Calculations on orthorhombic FeSi₂ ((010) biaxial strain, ε = -3%) with DFT (r2SCAN) yield a directionally averaged hole effective mass (harmonic mean) of 0.284 mₑ, a strain energy per atom of 30.91 meV atom⁻¹ and an average in-plane stress (tensile positive) of -14.34 GPa. In experiments on unstrained FeSi2 (Cmce), the hole mass is 0.9 m_e (multi-band fit to Udono's measured conductivity).
With r2SCAN+rVV10, we obtain for C₄H₉PO₄S (space group No. 7) (uniaxial [001] strain of +3%) a directionally averaged hole effective mass (harmonic mean) of 1.853 mₑ.
With DFT (r2SCAN), we obtain for O₉Pb₃Ti₂Zr (space group No. 65) (P = 6 GPa) a directionally averaged hole effective mass (harmonic mean) of 0.479 mₑ.
Calculations on Ag₃PS₄ (space group No. 31) with DFT (r2SCAN) yield a directionally averaged hole effective mass (harmonic mean) of 0.972 mₑ.
Calculations on LiO₈P₃ (space group No. 12) with SCAN yield a directionally averaged hole effective mass (harmonic mean) of 1.729 mₑ.
With r2SCAN+D3(BJ), we obtain for Bi₄Cs₄HgRb₄Zn (space group No. 12) (P = 1 GPa) (remark: doubtful) a directionally averaged hole effective mass (harmonic mean) of 1.101 mₑ.
Calculations on C₂H₄N₂Te₂ (space group No. 14) with rVV10 (remark: doubtful) yield a directionally averaged hole effective mass (harmonic mean) of 0.937 mₑ.
With HLE17, we obtain for AuK₃Na₂O₂Te (space group No. 115) ((001) biaxial strain, ε = -1%) a directionally averaged hole effective mass (harmonic mean) of 1.364 mₑ.
Calculations on Ba₂Lu₂S₅ (space group No. 46) with DFT-PBEsol yield a directionally averaged hole effective mass (harmonic mean) of 0.466 mₑ.
With r2SCAN+D3(BJ), we obtain for C₁₄H₂₄Sn₂ (space group No. 12) (remark: doubtful) a directionally averaged hole effective mass (harmonic mean) of 2.511 mₑ.
With LMBJ, we obtain for borazine (BH₂N) a directionally averaged hole effective mass (harmonic mean) of 5.023 mₑ.
Calculations on beta-V2O5 (space group P21/m) (+2% biaxial strain in the (001) plane, other dimensions held) with vdW-DF-C09 yield a directionally averaged hole effective mass (harmonic mean) of 2.256 mₑ.